At the PET-OMat-S (machine-learned potential) level, Ga2SbAs (R3m) shows a ΔEf of -0.21 eV per atom.
According to PBEsol, niobium disulfide (R3m) (under 8 GPa) has a density of states N(E) averaged over approximately EF ± 0.2 eV of 0.790 states/eV per atom and an average electron speed at the Fermi level of 2.843 10⁵ m/s.
According to SevenNet-l3i5 (machine-learned potential), rock-salt zirconium nitride ((110) biaxial strain, ε = +1.5%) (remark: without LO-TO splitting) has a highest optical phonon frequency at Γ of 442 1/cm.
According to PBEsol, lithium gallate (Pna21) has a maximum distance from O to its first-shell neighbors of 1.983 Å.
According to PBEsol, MoCu (R-3m) (in the NbCu lattice) has a density of states N(E) averaged over approximately EF ± 0.2 eV of 0.814 states/eV per atom and an average electron speed at the Fermi level of 5.286 10⁵ m/s.
According to HSE06, Hf3Si3N8 (Imm2) (in the Ge3Si3N8 lattice) has a theoretical VBM–CBM gap of 2.05 eV.
At the PBE level, La2Y3LuO9 (Cm) (remark: doubtful) shows a hole eff. mass (directional harmonic avg.) of 6.622 m₀.
According to r2SCAN, Pb3Nb2SnO9 (Cm) (in the Pb3Ti2SnO9 lattice) has a density of states N(E) averaged over approximately EF ± 0.4 eV of 0.333 states/eV per atom.
According to LDA+U, KLaSn2O6 (Fm-3m) has an effective mass of electrons of 0.23 m₀.
At the PET-OMat-S (machine-learned potential) level, Mg5S3Se2 (R3m) shows a volume per atom of 24.6 Å³/atom.
At the PBEsol level, WMoO6 (Cmcm) (Cmcm order with 67% unlike pairs) (remark: doubtful: it includes the strain energy of another functional's geometry) shows an energy relative to the Pmm2 ordering of 1.474 meV atom⁻¹.
According to PET-OMat-S (machine-learned potential), NiAs-type chromium antimonide (P63/mmc) ((10-10) biaxial strain, ε = +1.2%) has a volume per atom of 20.8 Å³/atom. In the lab, unstrained CrSb (P63/mmc) shows a volume of 19.88 Å³/atom (diffraction).